* Bi$_2$O$_2$Se in I4/mmm, +2.25% shear strain between [001] and [100]: LDA (VWN) CBM effective mass 0.16 m₀ [experiment: unstrained Bi2O2Se (I4/mmm): electron mass = 0.13 m_e (in the basal plane, Shubnikov-de Haas oscillations)]
* BaAgPSe$_4$ in I$\bar{4}$, on the lattice of BaAgPS4: mBJ CBM effective mass 4.43 m₀
* GaB$_2$N$_2$As in Fmm2, on the lattice of AlB2N2As: LAK CBM effective mass 0.33 m₀
* SrHfS$_3$ in Cmcm: PBEsol CBM effective mass 0.26 m₀
* RbKS in Pnma: HSE06 CBM effective mass 0.31 m₀
* ordered In$_{0.5}$Ga$_{0.5}$N in Pmc2$_1$: r2SCAN CBM effective mass 0.10 m₀
* hexagonal SrNiO$_3$ in P6$_3$/mmc, +1.5% uniaxial strain along [1-100]: PBEsol (remark: doubtful) CBM effective mass 1.26 m₀
* HgZrF$_6$ in P$\bar{3}$1c: GLLB-SC CBM effective mass 1.10 m₀
* C5F2BrI2N in P21/c: LDA CBM effective mass 1.55 m₀
* hafnon (HfSiO$_4$), +1% uniaxial strain along [001], other dimensions held: PBEsol (remark: doubtful: two programs disagree under PBEsol) CBM effective mass 4.94 m₀
* MgCu$_2$SiS$_4$ in Pmn2$_1$: LDA CBM effective mass 0.24 m₀
* LaInS2 in R-3m: PBEsol CBM effective mass 1.18 m₀